DFT results

r2SCAN meta-GGA run on rock-salt lithium iodide, non-spin-polarized finished: enthalpy of formation = -1.37 eV per atom; vs experiment: LiI (cubic, Fm-3m): formation enthalpy = -271 kJ/mol
r2SCAN meta-GGA run on MnGa (R-3m) finished: net magnetization = 0.00 μB/atom
HSE06 hybrid DFT run on monazite-type calcium selenate finished: calculated VBM–CBM gap = 5.85 eV
r2SCAN meta-GGA run on zinc-blende GeSi (F4̄3m) finished: crystallographic density D_x = 3.92 g cm⁻³, energy relative to competing phases = 13 meV atom⁻¹, cohesive energy of the solid = 4.26 eV per atom
r²SCAN+U run on CuZnW₂O₈ (P1) finished: maximum local magnetic moment = 0.70 μB, magnetization = 0.00 T, ferromagnetic stabilization energy relative to the lowest competing magnetic order = -3 meV per magnetic atom
r²SCAN+rVV10 run on Cs₂PdAs₂ (Cmcm) finished: net magnetization = 0.00 μB/atom
derived from r²SCAN and from the RPA on formation and cohesion (on r²SCAN's orbitals) run on ZnHfN₂ (P3m1) finished: absolute difference between the RPA and DFT formation energies = 0.074 eV per atom
HSE06 hybrid DFT run on Li3V5O8 (R-3m) finished: calculated smallest direct gap = 1.41 eV, crystallographic density D_x = 4.57 g cm⁻³, energy relative to competing phases = 3 meV atom⁻¹
HSE06 hybrid DFT run on Na₂ZrTeO₆ (R3̄) finished: net magnetization = 0.00 μB/atom
r²SCAN+rVV10 run on ScSbTe (Pnma) finished: B_0 = 69 GPa
r²SCAN+U+rVV10 run on MnTaOF₅·4H₂O (P2₁) finished: shear modulus G = 16 GPa, elastic modulus (E) = 37 GPa
r2SCAN meta-GGA run on (211) ScV₂O₄ surface (I4₁/amd) finished: surface energy γ = 1.64 J/m²
AFQMC on cohesion (against r²SCAN+rVV10) run on RaSrNBr (R3̄m) finished: AFQMC correction to E_coh = -0.17 eV per atom
r2SCAN meta-GGA run on Sc2Co (I4/mcm) finished: cell volume per atom = 18.8 Å3/atom; vs experiment: volume = 19.04 Å³/atom (diffraction)
r²SCAN+rVV10 run on (230) Hg₄SeS₃ surface (Pmn2₁) (remark: perhaps lowered by a distortion) finished: surface energy γ = 0.27 J/m²
r²SCAN+DMFT at 600 K with a fixed double counting run on Ti₄Fe₃Rh (P4/mmm) finished: magnetic-ion share of the DMFT DOS at the gap edge where that share is smaller (0 if gapless or if a wide band sets the gap) = 0.00 %
r2SCAN meta-GGA run on X2-scandium oxyorthosilicate (C2/c) finished: cell volume per atom = 11.7 Å3/atom
r²SCAN+U run on Sr2MnMoO6 (P21/c) finished: enthalpy of formation = -2.65 eV per atom
r2SCAN meta-GGA run on (100) Mn₃ZnN antiperovskite surface finished: surface energy γ = 1.32 J/m²
r²SCAN+rVV10 run on CaRh2O4 (Pnma), (001) surface finished: surface energy γ = 1.93 J/m²
r²SCAN+rVV10 run on BiInO₄ (Cmmm) finished: net magnetization = 0.00 μB/atom
r2SCAN meta-GGA run on LiCu₂ (Fd3̄m) finished: net magnetization = 0.00 μB/atom
r²SCAN+U run on monoclinic Mo₉O₂₆ (P2/c) finished: shear modulus G = 50 GPa, elastic modulus (E) = 128 GPa
r²SCAN+rVV10 run on SiI2Br (C2/m) finished: net magnetization = 0.00 μB/atom